Simulation summary

[WC] Al2Cu (space group P-3m1, No. 164), +1% (0001) biaxial strain: density of states within about 0.2 eV of the Fermi energy = 0.234 states/eV per atom, average band velocity magnitude at EF = 10.22 10⁵ m/s, mean biaxial stress (tension positive) = 1.765 GPa
[DFT-LDA] VMoGeSi3 (space group Amm2): density of states within about 0.2 eV of the Fermi energy = 0.363 states/eV per atom
[GGA-PBEsol] O6ReW (space group P4/mmm, No. 123): density of states within about 0.2 eV of the Fermi energy = 0.166 states/eV per atom
[GGA-PBE] GaIn2S3 (space group Immm, No. 71), -1.5% (001) biaxial strain: density of states within about 0.2 eV of the Fermi energy = 0.338 states/eV per atom, strain energy = 2.850 meV/atom, mean biaxial stress (tension positive) = -1.376 GPa
[GGA-PBE] TiWC (space group P3m1): density of states within about 0.2 eV of the Fermi energy = 0.326 states/eV per atom, average band velocity magnitude at EF = 2.243 10⁵ m/s
[r²SCAN] CGaPr3 (space group Pm-3m, No. 221): density of states within about 0.2 eV of the Fermi energy = 3.025 states/eV per atom, spin polarisation of the electronic states near the Fermi level = 80.05 %, maximum spin magnetic moment on a single atom = 2.012 Bohr magnetons
[GGA-PBEsol] fcc Sn: density of states within about 0.2 eV of the Fermi energy = 0.526 states/eV per atom, average band velocity magnitude at EF = 15.12 10⁵ m/s, modulus of rigidity (Hill average) = 6.17 GPa, VRH Young's modulus = 17.86 GPa, elastic stiffness c11 = 56.43 GPa, elastic stiffness c12 = 55.62 GPa; vs measured: Sn (I41/amd): Young's modulus 55 GPa (polycrystal, rolled); Sn (β, I41/amd): shear modulus 18.4 GPa (293 K)
[GGA-PBEsol] Pd (space group Fm-3m, No. 225): density of states within about 0.2 eV of the Fermi energy = 2.122 states/eV per atom, average band velocity magnitude at EF = 2.970 10⁵ m/s, modulus of rigidity (Hill average) = 53.87 GPa, VRH Young's modulus = 148.6 GPa, elastic stiffness c11 = 246.9 GPa, elastic stiffness c12 = 184.7 GPa; vs measured: shear modulus 44 GPa (ultrasonic pulse-echo overlap), Young's modulus 112 GPa (fcc, 298 K), C11 227 GPa (fcc, 300 K), C12 176 GPa (cubic, single crystal)
[GGA-PBE] O5TiW (space group Amm2, No. 38), +1.2% (010) biaxial strain: density of states within about 0.2 eV of the Fermi energy = 0.084 states/eV per atom, strain energy = 4.821 meV/atom, mean biaxial stress (tension positive) = 5.046 GPa
[r²SCAN] Mo3NbC3Si (space group Immm), on the lattice of Ta3NbC3Si: density of states within about 0.2 eV of the Fermi energy = 0.735 states/eV per atom
[GGA-PBE] RuNbO4 (space group Cmmm), at 5 GPa: density of states within about 0.2 eV of the Fermi energy = 0.688 states/eV per atom, spin polarisation of the electronic states near the Fermi level = -34.05 %, maximum spin magnetic moment on a single atom = 0.457 Bohr magnetons
[AM05] CW (space group Cmcm, No. 63), under uniaxial strain of -3.6% in the [100] direction: density of states within about 0.2 eV of the Fermi energy = 0.406 states/eV per atom, average band velocity magnitude at EF = 7.508 10⁵ m/s